Calculated properties

Q: What does GGA-PBEsol give for CsMgAgS2 (#67) (+3% biaxial strain in the (010) plane, other dimensions held)?
A: The calculated smallest direct gap is 2.422 eV.

Q: What does GGA-PBEsol give for CsNa2H3 (#71)?
A: The lowest optical phonon at the zone centre (negative if imaginary) is 78.62 cm⁻¹, the mean electronic relative permittivity is 3.330 and the long-wavelength refractive index (mean over directions) is 1.825.

As measured, unstrained Ni3Sn (P63/mmc) has a band gap of 0 eV (metallic, no gap).
Task: estimate the HSE result for L12 Ni3Sn (Pm-3m) (+3% biaxial strain in the (001) plane, other dimensions held).
Answer: calculated band gap 0.00 eV

Task: estimate the rVV10 result for ordered Al0.25Ga0.75OF (#156).
Answer: hole mass (harmonic mean over directions) 2.434 m_e, shear modulus (Hill average) 52.03 GPa, Young's modulus (Hill average) 139.3 GPa, elastic constant C11 241.4 GPa and elastic constant C12 152.3 GPa